First-principles data

Formula  Symmetry  System  Functional  Calculated minimum vertical band gap [eV]  experimental value
(110)-oriented cubic barium calcium tungstate surface  -  film thickness 8.9 Å  DFT (r2SCAN)  2.828  bulk Ba2CaWO6 (I4/m): band gap = 3.6 eV (powder, diffuse reflectance)
CaInBr3  -  (010)-oriented film, thickness of about 14 Å, with substitution of the outermost In by Li  hybrid DFT (HSE06)  4.138  -
Zn3S2Te  P3m1  (11-20) surface, 7.9 Å film  HISS  3.166  -
(100)-oriented HgZn2Te3 surface  I-4m2  film thickness 8.8 Å  DFT (PBEsol)  1.232  -
(100)-oriented KTlCu2Cl4 surface  I222  film thickness 11.0 Å  hybrid DFT (HSE06)  3.860  -
GeP  R3m  sheet, 3 layers  BEEF-vdW  1.538  bulk GeP (C2/m): band gap = 0.9 eV
(010)-oriented Pb2HgS2I2 surface  C2/m  film thickness 8.9 Å  hybrid DFT (HSE06)  3.143  -
Cs2RbScF6  -  (110)-oriented film, ~13 Å thick, indexed on the ordered crystal's axes, outermost F replaced by Br  DFT-LDA  2.084  -
(010)-oriented Cd2P3I surface  C2/c  film thickness 9.3 Å  HSEsol  0.789  bulk Cd2P3I (Cc): band gap = 1.83 eV
Zr2Sn3S5Se5  Cm  ultrathin sheet, 2-layer stack  HISS  1.672  -
K3F2Br  Immm  (010) surface, 13.1 Å film  HSE12  5.198  -
GaSe2  P-1  sheet, 1 layer  r²SCAN+D3(BJ)  1.079  -